Computed values

| Crystal | Symmetry | System | experiment | Theory | Remark | Result |
|---|---|---|---|---|---|---|
| NaICl2 | C2/c | +2% biaxial strain in the (001) plane | - | r2SCAN | - | strain energy E$_s$ 1.429 meV per atom; mean in-plane stress (negative in compression) 0.354 GPa |
| PbGe5Si2 | Pmm2 | - | - | r2SCAN-L | - | N(E) within ~0.2 eV of E$_F$ 0.019 states/eV per atom |
| Ca$_2$Pt$_3$Zn | R$\bar{3}$m, rhombohedral | - | - | HSE06 | - | N(E) within ~0.2 eV of E$_F$ 0.265 states/eV per atom; modulus of rigidity (Hill average) 52.48 GPa; Hill Young's modulus E$_H$ 136.9 GPa; elastic stiffness constant C$_{11}$ 212.8 GPa; elastic stiffness constant C$_{12}$ 71.81 GPa; elastic stiffness constant C$_{13}$ 70.93 GPa |
| chalcopyrite MgSiN2 | I-42d | +3% uniaxial strain along [110] | - | PBEsol | - | strain energy E$_s$ 5.028 meV per atom; axial stress under uniaxial loading (tensile positive) 5.081 GPa |
| Al$_6$N$_5$P | P31m, trigonal | +1.2% equibiaxial strain in (0001) | - | PET-OMAD-S (machine-learned potential) | - | average lattice thermal conductivity at room temperature 59.62 W/(m·K); lattice contribution to the thermal conductivity normal to the c axis at room temperature 56.70 W/(m·K); κ$_{ph}$ ∥ c at room temperature 65.45 W/(m·K); isotopically pure lattice thermal conductivity κ$_{pure}$ at room temperature, averaged over x, y and z 59.64 W/(m·K) |
| CGe$_2$PbSi$_3$Sn | Pm, monoclinic | - | - | PBEsol | doubtful | N(E) within ~0.4 eV of E$_F$ 0.305 states/eV per atom |
| SrCuAg | P-6m2 | - | - | PBEsol | - | compression modulus 48 GPa |
| Ga$_2$LaLuZr | I$\bar{4}$m2, tetragonal | at a pressure of 8 GPa | - | HSE06 | - | lowest Γ-point phonon frequency excluding acoustic modes (imaginary reported as negative) 90.03 cm^-1 |
| AlIn4P4Sb | P1 | - | - | HSE06 | - | formation energy -0.36 eV/atom |
| Ag2ZnSnS4 | I-42m | +1% biaxial strain in the (001) plane | - | r2SCAN | - | lowest Γ-point phonon frequency excluding acoustic modes (imaginary reported as negative) 44.99 cm^-1 |
| Mg$_5$SeTe$_4$ | I$\bar{4}$m2, tetragonal | - | - | PBEsol | - | conduction-band effective mass 0.19 mₑ |
| FI$_2$KSn | P2$_1$/m, monoclinic | - | - | r2SCAN+rVV10 | without LO-TO splitting | highest optical phonon frequency at Γ 409 cm^-1 |
| tungstenite (S$_2$W) | P6$_3$/mmc, hexagonal | +2% equibiaxial strain in (0001) | unstrained S2W (P63/mmc): volume = 17.68 Å³/atom (diffraction) | r2SCAN+D3(BJ) | - | mean atomic volume 18.6 Å^3/atom |
| AlGaGe$_2$Ta$_8$ | P422, tetragonal | +2.4% equibiaxial strain in (001) | - | HISS+SOC | - | mean atomic volume 17.2 Å^3/atom |
| Al$_3$CuPd$_2$ | P4/mmm, tetragonal | - | - | PBEsol | - | compression modulus 158 GPa |
| rock salt AlP | - | - | - | GFN1-xTB (tight binding) | - | mean atomic volume 17.4 Å^3/atom |